{"formula": "BaZrO3", "sg": "I4/mcm, no. 140", "case": "Sr_Ba, 1 of 8 replaced", "xc": "r2SCAN", "calculated widest gap near the Fermi level [eV]": 3.829, "calculated gap between filled and empty levels [eV]": 3.829, "observed": "undoped BaZrO3 (cubic perovskite, Pm-3m): band gap = 5.3 eV"}
{"formula": "CuHgF5", "sg": "C2/m, no. 12", "case": "Ag_Hg, 1 of 4 replaced", "xc": "HSE06", "calculated widest gap near the Fermi level [eV]": 2.199, "calculated gap between filled and empty levels [eV]": 2.199, "net spin moment of the cell [μB]": 1, "largest spin moment on one atom [μB]": 1.287}
{"formula": "Zr3GeO8", "sg": "I-42m", "case": "Pd substituting for Zr (4-fold site), 1 in 12", "xc": "r2SCAN", "remark": "doubtful", "calculated widest gap near the Fermi level [eV]": 1.966}
{"formula": "Cu2ZnSiSe4", "sg": "Pmn21, no. 31", "xc": "GW (G₀W₀@r2SCAN)", "calculated widest gap near the Fermi level [eV]": 1.198, "calculated gap between filled and empty levels [eV]": 1.198, "observed": "band gap = 2.2 eV (orthorhombic, wurtzite-derived)"}
{"formula": "γ-InSe", "sg": "R3m, no. 160", "xc": "HSEsol", "calculated widest gap near the Fermi level [eV]": 0.633, "calculated gap between filled and empty levels [eV]": 0.633, "observed": "band gap = 1.25 eV (γ, single crystal, 298 K, PL peak energy, exfoliated multilayer flake about 20 nm thick, photoluminescence)"}
{"formula": "I", "sg": "P2/c", "xc": "HSE06+D3(BJ)", "calculated widest gap near the Fermi level [eV]": 1.347, "calculated gap between filled and empty levels [eV]": 1.347, "observed": "I (Cmce): band gap = 1.25 eV (bulk crystalline iodine)"}
{"formula": "In3Ga2P5", "sg": "C2", "xc": "PBEsol", "calculated widest gap near the Fermi level [eV]": 0.970, "calculated gap between filled and empty levels [eV]": 0.970}
{"formula": "Al2Si2O7", "sg": "P21/c, no. 14", "case": "V_Al^×, 44-atom simulation cell", "xc": "r2SCANh", "calculated widest gap near the Fermi level [eV]": 4.381, "calculated gap between filled and empty levels [eV]": 0.204, "net spin moment of the cell [μB]": 3, "largest spin moment on one atom [μB]": 0.684}
{"formula": "rhombohedral Al4C3", "sg": "R-3m, no. 166", "case": "vanadium at the aluminum position (4-fold site), 1 of 36 replaced", "xc": "HSE06", "calculated widest gap near the Fermi level [eV]": 1.288, "calculated gap between filled and empty levels [eV]": 1.288, "net spin moment of the cell [μB]": 2, "largest spin moment on one atom [μB]": 1.485, "observed": "undoped Al4C3 (R-3m): band gap = 2.0 eV (approximate value)"}
{"formula": "CsRb2Au3As2", "sg": "R-3m", "case": "Zn substituting for Au, 1 in 12", "xc": "vdW-DF", "calculated widest gap near the Fermi level [eV]": 1.333, "calculated gap between filled and empty levels [eV]": 0.000}
{"formula": "CsSnSb", "sg": "P3m1, no. 156", "case": "Bi_Sb, 1 of 9 replaced", "xc": "HSE06", "calculated widest gap near the Fermi level [eV]": 0.393, "calculated gap between filled and empty levels [eV]": 0.393}
{"formula": "Mg5CuO6", "sg": "C2/m, no. 12", "case": "Ag_Cu, 1 of 4 replaced", "xc": "HSE06", "remark": "doubtful", "calculated widest gap near the Fermi level [eV]": 2.156}
{"formula": "Al6Ge5", "sg": "R-3c", "case": "Bi substituting for Al, 4.17% Bi", "xc": "N12-SX", "remark": "doubtful", "calculated widest gap near the Fermi level [eV]": 0.354, "calculated gap between filled and empty levels [eV]": 0.354}
{"formula": "Sn3O4", "sg": "P21/c, no. 14", "case": "Li_Sn (6-fold site), 1 of 12 replaced", "xc": "HSE06", "calculated widest gap near the Fermi level [eV]": 1.333, "calculated gap between filled and empty levels [eV]": 0.000, "observed": "Sn3O4 (P21/c): band gap = 2.46 eV (powder, nanostructure, UV-vis diffuse reflectance)"}
{"formula": "wolframite-type NiWO4", "case": "Sb_W, 1 of 4 replaced", "xc": "CAM-B3LYP", "remark": "not the ground state; doubtful", "calculated widest gap near the Fermi level [eV]": 4.445, "observed": "NiWO4 (P2/c): optical gap = 3.0 eV (from a Tauc plot that assumes an indirect gap, at room temperature, by optical absorption, on a platelet of compacted powder)"}
{"formula": "BSF", "sg": "Amm2", "xc": "HSE06+D3(BJ)", "calculated widest gap near the Fermi level [eV]": 3.583, "calculated gap between filled and empty levels [eV]": 3.583}